Computed values

| Compound | Space group | System | Functional | Result | measured |
|---|---|---|---|---|---|
| hexagonal W$_2$TaCN$_2$ | P$\bar{6}$m2 | - | DFT (PBEsol) | density ρ 15.76 g/cm3; nearest-neighbor distance averaged over all atoms 2.190 Å; unit-cell parameter a 2.898 Å; c-axis length 8.523 Å; ⟨d⟩ from the W site to its 6 NNs 2.186 Å | - |
| orthorhombic TiHfSr$_2$O$_6$ | Pmm2 | - | MACE-MPA-0 (machine-learned potential) | volume 13.4 Å³/atom | - |
| rhombohedral Bi$_2$ZrCd | R$\bar{3}$m | - | DFT-LDA | calculated energy band gap 0.00 eV | - |
| GeSe | - | sheet | AM05 | lowest Γ-point phonon frequency excluding acoustic modes (imaginary reported as negative) 71.64 1/cm | - |
| tetragonal NbN | I4$_1$md | - | DFT (PBE) | elastic stiffness constant C$_{33}$ 615.1 GPa; elastic stiffness constant C$_{44}$ 212.2 GPa | - |
| tetragonal perovskite TiBaO$_3$ | - | - | PBE+SOC | conduction-band effective mass 0.56 m_e | electron mass 6.5 m_e |
| trigonal In$_4$Co$_3$Au | P3m1 | - | DFT (PBEsol) | formation energy per atom 0.27 eV per atom | - |
| hexagonal AlLaO$_3$ | P6$_3$/mmc | - | DFT (PBE) | volume 13.8 Å³/atom | AlLaO3 (Pm-3m): volume 11.08 Å³/atom (diffraction) |